First-principles data

We ran DFT (PBE) on tetragonal silver gallium sulfide and found that its theoretical Eg^dir is 0.905 eV. Experiment gives it a band gap of 2.55 eV (chalcopyrite). We ran HSE06@PBE on BaPbF₂Cl₂ [R3̄m, no. 166] and found that its theoretical Eg^dir is 5.221 eV. When a sheet of GeSb2Se2Te2 is calculated with LAK, the theoretical Eg^dir is 0.898 eV. We ran PBE0@PBE on SrAl₂B₂O₇ [R32, no. 155] and found that its theoretical Eg^dir is 7.238 eV. When double perovskite Cs₂AgInF₆ (-1.5% uniaxial strain parallel to [001]) is calculated with HSE06@PBE, the theoretical Eg^dir is 3.977 eV. When a 2D form of MoTe₂ (molybdenum ditelluride) is calculated with DFT (PBEsol), the theoretical Eg^dir is 1.240 eV. We ran DFT (LDA) on AlBN₂ [C2/m, no. 12] and found that its theoretical Eg^dir is 3.079 eV. We ran HSE06@PBE on CdZnS2 [P-4m2] (-1% biaxial strain in the (110) plane) and found that its theoretical Eg^dir is 2.339 eV. We ran DFT (PBE) on GeSi₃O₈ [C2/m, no. 12] (-1% uniaxial strain parallel to [001]) and found that its theoretical Eg^dir is 3.803 eV. We ran HSE06@PBE on InGa2AlO6 [R3] (-2% uniaxial strain along [0001]) and found that its theoretical Eg^dir is 4.197 eV. When a sheet of SnO is calculated with DFT (LDA) (remark: doubtful: it relaxed to a cell whose proportions differ from the given one's by over 8%), the theoretical Eg^dir is 2.347 eV. When Al₂SeS [P6̄m2, no. 187] is calculated with GW (G0W0 from PBE), the theoretical Eg^dir is 3.277 eV. When HfZr₃O₈ [I4̄2m, no. 121] is calculated with DFT (PBE), the theoretical Eg^dir is 4.114 eV. When ZrTiO₄ (zirconium titanate) [I4̄m2, no. 119] is calculated with DFT (PBE), the theoretical Eg^dir is 2.563 eV. As measured, ZrTiO4 (alloy, Pbcn) has a band gap of 3.65 eV (diffuse reflectance at room temperature). We ran DFT (PBEsol) on a 2D form of CAsH₆F and found that its theoretical Eg^dir is 4.490 eV. We ran HSE06@PBE on rhombohedral silver bismuth selenide and found that its theoretical Eg^dir is 1.283 eV. We ran HSE06@PBE on Ba3GeSe4 [Pm-3m] (remark: doubtful: the k-mesh, or the interpolation on it, may be too coarse) and found that its theoretical Eg^dir is 1.758 eV. We ran DFT (PBE) on Zr2GeSiO8 [P3m1] and found that its theoretical Eg^dir is 3.877 eV. We ran B3PW91 on AlN [F-43m] (-0.75% uniaxial strain along [111]) and found that its theoretical Eg^dir is 5.907 eV. Experimentally, AlN (F-43m) has a smallest direct gap of 5.93 eV (film, spectroscopic ellipsometry). When marcasite-type RuP2 [Pnnm] is calculated with GW (G0W0 from PBE), the theoretical Eg^dir is 1.491 eV. When brownmillerite-type Sr₂In₂O₅ (-2% uniaxial strain parallel to [001]) is calculated with DFT (PBE), the theoretical Eg^dir is 0.921 eV. When CdHgS₂ [P3m1, no. 156] (+1% uniaxial strain parallel to [112̄0]) is calculated with HSE03, the theoretical Eg^dir is 0.901 eV. We ran HSE06@PBE on Na₂Be₃S₄ [P6̄m2, no. 187] ((0001) biaxial strain, ε = +1.2%) and found that its theoretical Eg^dir is 3.507 eV. When TiO₂ (titanium dioxide) [P4₂/nmc, no. 137] (external pressure of 8 GPa) is calculated with PBE+SOC, the theoretical Eg^dir is 2.461 eV. In the lab, TiO2 (anatase, I41/amd) at ambient pressure shows a smallest direct gap of 3.98 eV (experiment quoted from earlier work). We ran DFT (PBEsol) on Ba₂YNbO₆ (BYNO) [P4/mmm, no. 123] and found that its theoretical Eg^dir is 0.165 eV. In the lab, Ba2YNbO6 (Fm-3m) shows a band gap of 3.8 eV (powder, diffuse reflectance). We ran HSE06@PBE on 1T-HfSe2 [P-3m1] (+3% biaxial strain in the (0001) plane, other dimensions held) and found that its theoretical Eg^dir is 2.192 eV. When unstrained HfSe2 (1T, P-3m1) is measured, the smallest direct gap is 2.02 eV (reflectivity). When Sr₃ZrTi₂O₉ [P4/mmm, no. 123] ((110) biaxial strain, ε = +1%) is calculated with DFT (r2SCAN), the theoretical Eg^dir is 2.483 eV. When Cs₂ClBr [P4mm, no. 99] ((001) biaxial strain, ε = -1.5%) is calculated with PBE0@PBE, the theoretical Eg^dir is 6.389 eV. We ran r2SCAN+rVV10 on Ba2SnTiO6 [P4/mmm] (+3% uniaxial strain along [100], other dimensions held) and found that its theoretical Eg^dir is 2.124 eV. We ran HSE06@PBE on In2GaAl3P6 [P-4m2] (-2% biaxial strain in the (110) plane) and found that its theoretical Eg^dir is 2.185 eV. We ran hybrid DFT (HSE06) on Y₂ScInN₄ [I4̄m2, no. 119] ((001) biaxial strain, ε = +1.5%) and found that its theoretical Eg^dir is 1.873 eV. We ran HSE06@PBE on Ga₃PAs₂ [P3m1, no. 156] (external pressure of 2 GPa) and found that its theoretical Eg^dir is 1.321 eV.